Simulation summary

CaAuIn in P-62m
functional: r2SCAN
volume per atom: 23.8 Å3/atom
observed: CaAuIn (Pnma): volume 23.72 Å³/atom (diffraction)

CsPO2Cl2 in Pnma
functional: r2SCAN
volume per atom: 23.8 Å3/atom

KHgCo2Cl8 in P-1
functional: r2SCAN+U+rVV10
volume per atom: 25.2 Å3/atom

La2ZnNiO6 in C2/m
functional: r2SCAN+U
volume per atom: 11.5 Å3/atom

Cr2Ni6Pt in C2/m
functional: r2SCAN
volume per atom: 11.5 Å3/atom

Y6SnSb5 in C2/m
functional: r2SCAN+rVV10
volume per atom: 29.6 Å3/atom

Ba2Sb2O5 in P21/c
functional: r2SCAN
volume per atom: 18.0 Å3/atom

CaLa2Fe3O9 in Pnma
functional: r2SCAN+U
volume per atom: 11.7 Å3/atom

SrAgSn in P-6m2
functional: r2SCAN
volume per atom: 27.7 Å3/atom

La2Bi7O14 in P1
functional: r2SCAN+rVV10
volume per atom: 17.2 Å3/atom

LiGaOS in Pmc21
functional: r2SCAN
volume per atom: 15.5 Å3/atom

Cs2CdCr4O14·2H2O in P-1
functional: r2SCAN
volume per atom: 15.7 Å3/atom

Rb2Tl3NpO6 in C2/m
functional: r2SCAN
volume per atom: 20.6 Å3/atom

gallium monoiodide in I4/mmm
functional: r2SCAN+rVV10
volume per atom: 34.4 Å3/atom

Pt8Al in I4/mmm
functional: r2SCAN
volume per atom: 15.0 Å3/atom

Ni2FeGe in F-43m
functional: r2SCAN
volume per atom: 11.5 Å3/atom

Mn3Pd2Au4 in P-1
functional: r2SCAN
volume per atom: 16.2 Å3/atom

Sc6In2CN in Fm-3m
functional: r2SCAN
volume per atom: 18.2 Å3/atom

Sr2Mn2O5 in Cmmm
functional: r2SCAN+U
volume per atom: 12.9 Å3/atom
observed: Sr2Mn2O5 (Pbam): volume 12.58 Å³/atom (diffraction)

SrAu3Ge2 in C2/m
functional: r2SCAN
volume per atom: 21.4 Å3/atom

Pt3Zn3Ga in R-3m
functional: r2SCAN
volume per atom: 15.6 Å3/atom

Y4Ni10Ga21 in C2/m
functional: r2SCAN
volume per atom: 15.1 Å3/atom

Cu3Au-type Mg3In
functional: r2SCAN
volume per atom: 22.2 Å3/atom

AgAl5Se8 in C2
functional: r2SCAN
volume per atom: 24.9 Å3/atom